Computed values

Compound & Space group & System & Method & Remark & Result & expt. \\
\hline
orthorhombic GeS & Pnma & +1% uniaxial strain along [001] & rev-vdW-DF2 & - & cell volume per atom 20.9 Å^3/atom & unstrained GeS (Pnma): volume = 20.48 Å³/atom (diffraction) \\
MgCu$_{2}$ZnO$_{4}$ & Pmmm, No. 47 & - & LDA & - & DOS near E$_{F}$ (about ±0.2 eV) 0.365 states/eV per atom & - \\
WC-type tantalum mononitride & - & (0001)-plane biaxial strain: +0.5% & PBE & - & DOS near E$_{F}$ (about ±0.2 eV) 0.035 states/eV per atom & - \\
HfSn$_{3}$O$_{8}$ & P2/m, No. 10 & (001)-plane biaxial strain: -1.2% & PBE & - & electron band mass 0.23 mₑ & - \\
NbSSe & - & two-dimensional crystal & PBE & - & a-axis lattice constant 3.407 angstrom; mean NN distance 2.523 angstrom; z$_{max}$ − z$_{min}$ of the atomic positions 3.231 angstrom; distance from selenium to the closest atom in its first coordination shell 2.620 angstrom; maximum first-shell bond length around selenium 2.620 angstrom & - \\
copper(I) gallium oxide (CuGaO$_{2}$) & Pna2$_{1}$, No. 33 & (100)-plane biaxial strain: -0.5% & PET-OMat-S (machine-learned potential) & - & lowest Γ-point phonon frequency excluding acoustic modes (imaginary reported as negative) 61.94 cm⁻¹ & - \\
V$_{5}$MoN$_{6}$ & P$\bar{6}$m2, No. 187 & - & PBE & - & computed band gap 0.00 eV & - \\
Pb$_{4}$SSe$_{3}$ & Imma, No. 74 & - & PET-MAD-S 1.6 (machine-learned potential) & - & max. Γ phonon freq. (computed cell) 178.8 cm⁻¹; energy per atom referenced to the P4/mmm atomic arrangement -0.766 meV per atom & - \\
zinc-blende niobium mononitride & - & - & PBEsol & - & ρ$_{calc}$ 6.753 g/cc; mean NN distance 2.044 angstrom; a-axis lattice constant 4.720 angstrom; minimum distance from Nb to any other atom 2.044 angstrom & NbN (fcc, Fm-3m): density = 8.4 g/cm³ (298 K) \\
NbSe2 & - & sheet & WC & - & DOS near E$_{F}$ (about ±0.2 eV) 0.696 states/eV per atom & - \\
Hg$_{2}$PbP$_{2}$ & P$\bar{4}$m2, No. 115 & - & PET-MAD-S 1.6 (machine-learned potential) & - & bulk modulus 65 GPa & - \\
CaPbTi$_{2}$O$_{5}$S & Amm2, No. 38 & at 5 gigapascals & r²SCAN+rVV10 & - & cell volume per atom 13.9 Å^3/atom & - \\
Ga$_{3}$AlP$_{3}$Sb & Pmm2, No. 25 & - & r2SCAN & - & cell volume per atom 22.3 Å^3/atom & - \\
Sr$_{2}$RuTiO$_{6}$ & P4/mmm, No. 123 & (001)-plane biaxial strain: +1.6% & PBE & - & ε$_{⊥}$ (normal to the (001) plane) -0.963 % & - \\
Pd$_{2}$Ag$_{7}$Cu$_{3}$Sn$_{4}$ & Pm, No. 6 & -3.6% strain along [001], no Poisson relaxation & PET-OMat-S (machine-learned potential) & - & total energy per atom referenced to zero strain 8.444 meV per atom; uniaxial stress σ (positive in tension) -4.507 GPa & - \\
aluminium sulphide (Al$_{2}$S$_{3}$) & Cc, No. 9 & - & HSE06@PBE & - & computed band gap 4.02 eV & Al2S3 (wurtzite): band gap = 4.1 eV (298 K) \\
B3 aluminium antimonide & - & - & RPBE & - & cell volume per atom 31.1 Å^3/atom & volume = 28.86 Å³/atom (diffraction) \\
RbAgCuBr4 & P42/mmc & +1% biaxial strain in the (100) plane & RPBE & - & DOS near E$_{F}$ (about ±0.4 eV) 0.309 states/eV per atom; total energy per atom referenced to zero strain 0.470 meV per atom; direction-averaged in-plane stress σ$_{ip}$ (positive for tension) 0.205 GPa & - \\
In$_{2}$AlPAs$_{2}$ & Imm2, No. 44 & applied [010]–[001] shear of +1.5% & r2SCAN & - & computed minimum vertical band gap 1.040 eV & - \\
arsenic(III) selenide (As$_{2}$Se$_{3}$) & C2/m, No. 12 & - & r²SCAN+rVV10 & doubtful & electron band mass 0.18 mₑ & As2Se3 (phase not stated): electron mass = 0.36 m_e \\
Sr$_{2}$MnSnO$_{6}$ & I4/m, No. 87 & - & PBEsol & - & maximum local spin moment 2.658 Bohr magnetons & - \\
cubic zirconium mononitride & - & - & PBE & - & a-axis lattice constant 4.596 angstrom; ρ$_{calc}$ 7.197 g/cc; mean NN distance 2.298 angstrom & a = 4.567 Å (NaCl type), density = 7.09 g/cm³ (fcc) \\
Ge3Sn3N8 & Pm & - & PET-OMat-S (machine-learned potential) & - & lowest Γ-point phonon frequency excluding acoustic modes (imaginary reported as negative) -46.84 cm⁻¹ & - \\
LiHP2O6 & R32 & - & PBE+D3(BJ) & - & electron band mass 0.39 mₑ & - \\
α-beryllium dibromide & - & -1.5% axial strain in the [001] direction & PET-MAD-S 1.6+D3(BJ) (machine-learned potential) & - & total energy per atom referenced to zero strain 1.065 meV per atom; uniaxial stress σ (positive in tension) -0.821 GPa & - \\
germanium monotelluride (GeTe) & - & two-dimensional crystal & WC & - & lowest Γ-point phonon frequency excluding acoustic modes (imaginary reported as negative) 45.26 cm⁻¹ & - \\
In2Sn2O7 & Fd-3m & - & PET-OMat-S (machine-learned potential) & - & cell volume per atom 12.7 Å^3/atom & - \\
InB$_{2}$N$_{3}$ & Fmm2, No. 42 & - & LDA & - & formation energy per atom -0.99 eV atom⁻¹ & - \\
trigonal GaVC2 & P3m1, no. 156 & -2.25% axial strain in the [0001] direction & MACE-MPA-0+D3(BJ) (machine-learned potential) & - & total energy per atom referenced to zero strain 3.370 meV per atom; uniaxial stress σ (positive in tension) -4.062 GPa & - \\
Al3B3N4P2 & Amm2 & - & PBE+D3(BJ) & - & DOS near E$_{F}$ (about ±0.4 eV) 0.163 states/eV per atom & - \\
FeNiGe2 & Pmc21 & -2.25% biaxial strain in the (001) plane & PBE & - & magnetic moment 0.27 μ_B/atom & - \\
W$_{3}$Se$_{4}$Te$_{2}$ & P3m1, No. 156 & - & rVV10 & - & DOS near E$_{F}$ (about ±0.2 eV) 0.367 states/eV per atom & - \\